First-principles data

PBEsol+DMFT at 600 K, paramagnetic predicts that manganese tantalate (MnTa2O6) (P42/mnm) (double counting: following, kelvin: 600) has a gap of the paramagnet by DMFT of 2.8 eV, a paramagnet's largest lasting local moment along one axis by DMFT of 4.8 μB and a largest instantaneous local moment along one axis by DMFT of 4.83 μB.
r2SCAN+rVV10 gives TlTa2O4F3 (I4/mcm) a net moment of 0.00 μB per atom.
r2SCAN+U predicts that K3Fe2Cl9 (C2) has an energy of formation of -1.58 eV per atom.
hybrid DFT (HSE06) predicts that LaCdAsO (P4/nmm) has a computed least direct gap of 1.92 eV.
vdW-DF-cx gives Mg(OH)2 (Fdd2) a volume of 7.4 Å³ per atom. Experimentally, Mg(OH)2 (P-3m1) has a volume of 8.20 Å³/atom (diffraction).
DFT (r2SCAN) gives BaSrCrRuO6 (F-43m) a net moment of 0.00 μB per atom.
DFT (r2SCAN) predicts that KCuMnTe2 (P4/nmm) has a volume of 28.2 Å³ per atom.
DFT (r2SCAN) predicts that Ti3Sn (Pm-3n) has an energy of formation of -0.34 eV per atom.
DFT (r2SCAN) gives potassium hexaiodorhenate (K2ReI6) (Fm-3m) a net moment of 0.00 μB per atom.
DFT (r2SCAN) gives KAuS2 (Pmmm) (no spin) a volume of 26.2 Å³ per atom.
r2SCAN+U gives Mn2CrTaO6 (R3) a volume of 10.9 Å³ per atom.
r2SCAN+U gives orthorhombic FeAlO3 a shear modulus of 91.1 GPa and a Young's modulus of 237 GPa.
DFT (r2SCAN) predicts that La2EuMg3 (P-3m1) has a density of 4.36 g/cm³, an energy above competing phases of 15 meV/atom, a cohesive energy of 2.63 eV/atom and a states at Fermi level of 1.10 per eV per atom.
DFT (r2SCAN) gives thallium(III) fluoride (TlF3) (Pm-3m) an energy of formation of -1.93 eV per atom. When TlF3 (Pnma) is measured, the formation enthalpy is -136.9 kcal/mol (298 K).
DFT (r2SCAN) predicts that Sc2TiFeIr4B2 (P4/mbm) has a volume of 13.0 Å³ per atom.
DFT-PBE predicts that ZnWO4 (Cmcm) has an energy of formation of -1.90 eV per atom. Measurements on ZnWO4 (P2/c) find a formation enthalpy of -293 kcal/mol (298 K).